NbP2 (C2/m); PBEsol; mean atomic volume: 16 Å³/atom
ZnN6 (P21/c), +1.5% uniaxial strain along [010]; r²SCAN+D3(BJ)-ATM; mean atomic volume: 14 Å³/atom
PdCd2Ga (Fmmm); PET-OMat-S (machine-learned potential); mean atomic volume: 19 Å³/atom
In4TeSe2S (Cm), biaxially strained by -4.5% in the (100) plane; r²SCAN+D3(BJ); mean atomic volume: 29 Å³/atom
Li2ZnSnTe4 (I-42m); r2SCAN; mean atomic volume: 31 Å³/atom
TiMo3C2N2 (P-3m1); r2SCAN; mean atomic volume: 10 Å³/atom
HfSiO4 (I41/amd), at 20 GPa; r2SCAN; mean atomic volume: 10 Å³/atom; vs measured: HfSiO4 (I41/amd) at ambient pressure: volume 10.73 Å³/atom (diffraction)
CdZnSSe (P3m1), biaxially strained by -2.4% in the (0001) plane; LDA; mean atomic volume: 22 Å³/atom
In3AlSb2As2 (R3m); HSE06; mean atomic volume: 30 Å³/atom
Co3NiSi8 (Pm-3m), biaxially strained by +3% in the (110) plane; GFN1-xTB (tight binding); mean atomic volume: 14 Å³/atom
Hf4RhAg (P4/mmm); HSE06; mean atomic volume: 20 Å³/atom
SrCu2Ga3 (P6/mmm); PBEsol; mean atomic volume: 17 Å³/atom
Ba2Sr2Ti2Te7Se (P1), at 4 GPa; r2SCAN (remark: doubtful: it relaxed to a cell whose proportions differ from the given one's by over 8%); mean atomic volume: 32 Å³/atom
B2AsP (R3m), 1 + 1 superlattice; PET-OMat-S (machine-learned potential); mean atomic volume: 13 Å³/atom
Ta3In (P4/mmm); SOGGA; mean atomic volume: 18 Å³/atom
3R-ScCuO2; HISS; mean atomic volume: 13 Å³/atom; vs measured: volume 12.75 Å³/atom (diffraction)
hexagonal TiB2, uniaxial strain ∥ [11-20]: -1.5%; CHGNet 0.3.0 (machine-learned potential); mean atomic volume: 9 Å³/atom; vs measured: unstrained TiB2 (P6/mmm): volume 8.59 Å³/atom (diffraction)
AlNO4 (I-4); r²SCAN+D4; mean atomic volume: 11 Å³/atom
ScBiSe3 (P21/m); PBEsol; mean atomic volume: 27 Å³/atom
PbSiO4 (I-4); mBEEF; mean atomic volume: 18 Å³/atom
SrMg2Y (Fm-3m); TPSS; mean atomic volume: 31 Å³/atom
Ag2HPS4 (P1); PET-MAD-S 1.6 (machine-learned potential); mean atomic volume: 20 Å³/atom
ZnTe (P6422), biaxially strained by -1.2% in the (11-20) plane; SevenNet-0+D3(BJ) (machine-learned potential); mean atomic volume: 25 Å³/atom; vs measured: unstrained ZnTe (F-43m): volume 28.22 Å³/atom (diffraction)
La3CuAl3Ge2 (P-62m); HSE06; mean atomic volume: 23 Å³/atom